{"compound": "B2 potassium chloride", "system": "(110) surface plane, 10.9 Å thin film", "lab value": "bulk KCl (Fm-3m): band gap = 8.5 eV", "method": "PBE+D4", "calculated minimum direct band gap [eV]": 4.228}